2H-tungsten diselenide, +1.6% uniaxial strain parallel to [1-100] | MACE-MPA-0+D3(BJ) (machine-learned potential) | lowest ω_opt(Γ) (< 0 if imaginary): 20.97 cm-1
MgCoO2 (Pmmm, No. 47), +2% biaxial strain parallel to (100), zero out-of-plane strain | DFT-LDA | maximum atom-resolved spin moment: 2.247 Bohr magnetons | energy relative to the unstrained structure: 9.760 meV per atom | ⟨σ∥⟩ (tension positive): 9.092 GPa
GaAl3P2As2 (Pm), +0.8% uniaxial strain along [001] | PET-OMAD-S (machine-learned potential) | volume: 21.7 Å^3/atom
La2PdNiGa4 (Amm2), -1% uniaxial strain along [010] | DFT (PBEsol) | unit-cell parameter a: 4.236 Å | cell length b: 4.190 Å | c-axis length: 17.89 Å | density ρ: 7.548 g/cc | average nearest-neighbor distance ⟨dNN⟩: 2.629 Å | shortest La–X distance (X in the first shell): 3.200 Å
AlCo (Pm-3m, No. 221), cell parameters taken from HfCo | DFT (PBEsol) | net magnetization: 0.07 Bohr magnetons per atom
akimotoite (magnesium metasilicate) (R-3, No. 148) | DFT (PBEsol) | volume: 8.8 Å^3/atom; vs lab value: volume = 8.75 Å³/atom (diffraction)
cobalt diantimonide (Pa-3, No. 205) | MACE-MPA-0 (machine-learned potential) | ΔEf: -0.07 eV atom⁻¹; vs lab value: CoSb2 (P21/c): formation enthalpy = -54 kJ/mol (298 K)
W2MoS5Se, sheet | WC (remark: doubtful) | VBM depth below vacuum: 5.87 eV
PtSSe, sheet, -0.8% biaxial strain in its plane | rev-vdW-DF2 | calculated band gap: 1.50 eV
MnFe3 (P4/mmm), +2% biaxial strain in the (110) plane | MEAM (force field) | energy relative to the unstrained structure: 6.452 meV per atom | ⟨σ∥⟩ (tension positive): 4.329 GPa
HfTi3O8 (Cm, No. 8), biaxially strained by +2.4% in the (010) plane | GFN1-xTB (tight binding) | volume: 11.6 Å^3/atom
BAlN2 (P-6m2) | DFT (PBEsol) | calculated min. direct gap: 2.371 eV
CaB3C3 (R3m), on the lattice of CeB3C3 | DFT (PBEsol) | average nearest-neighbor distance ⟨dNN⟩: 1.653 Å | avg. NN distance at the Ca site (6 neighbors): 2.583 Å
FeInGaO4 (R3m, No. 160) | rVV10 (remark: not the ground state; doubtful: it includes the strain energy of another functional's geometry) | ΔEf: -1.62 eV atom⁻¹
ZnSnO2 (P4/nmm), at 8 GPa | DFT-LDA | volume: 14.9 Å^3/atom
CdHgZn3S5 (R3m, No. 160), biaxially strained by +0.8% in the (0001) plane | DFT (PBEsol) | hole eff. mass (directional harmonic avg.): 0.329 m0 | energy relative to the unstrained structure: 0.831 meV per atom | ⟨σ∥⟩ (tension positive): 0.922 GPa
In4GaP4As (Cm, No. 8) | DFT (PBEsol) | hole eff. mass (directional harmonic avg.): 0.096 m0
W3MoTe8 (P-6m2) | LDA (VWN) | calculated min. direct gap: 0.889 eV
Pt3NiAl2 (Pmma, No. 51) | DFT (PBE) | maximum atom-resolved spin moment: 0.000 Bohr magnetons
NbMoO5 (Amm2, No. 38), -0.5% uniaxial strain parallel to [001] | DFT (PBEsol) | unit-cell parameter a: 3.797 Å | cell length b: 3.838 Å | c-axis length: 12.81 Å | density ρ: 4.784 g/cc | average nearest-neighbor distance ⟨dNN⟩: 1.897 Å | shortest Mo–X distance (X in the first shell): 1.899 Å
Ti4IrPd3 (P4/mmm, No. 123) | DFT (PBE) | N(E) within ~0.2 eV of EF: 1.305 states/eV per atom
Ge2SbGaTe5 (P3m1, No. 156) | rev-vdW-DF2 | volume: 28.4 Å^3/atom
rock-salt tin antimonide, biaxially strained by +2.4% in the (001) plane | PBE+D3(BJ) | volume: 29.4 Å^3/atom; vs lab value: unstrained SnSb (Fm-3m): volume = 28.79 Å³/atom (diffraction)
SnC (P63mc), -2.4% uniaxial strain along [1-100], other dimensions held | DFT (PBEsol) | energy relative to the unstrained structure: 8.302 meV per atom | tension-positive uniaxial stress: -6.705 GPa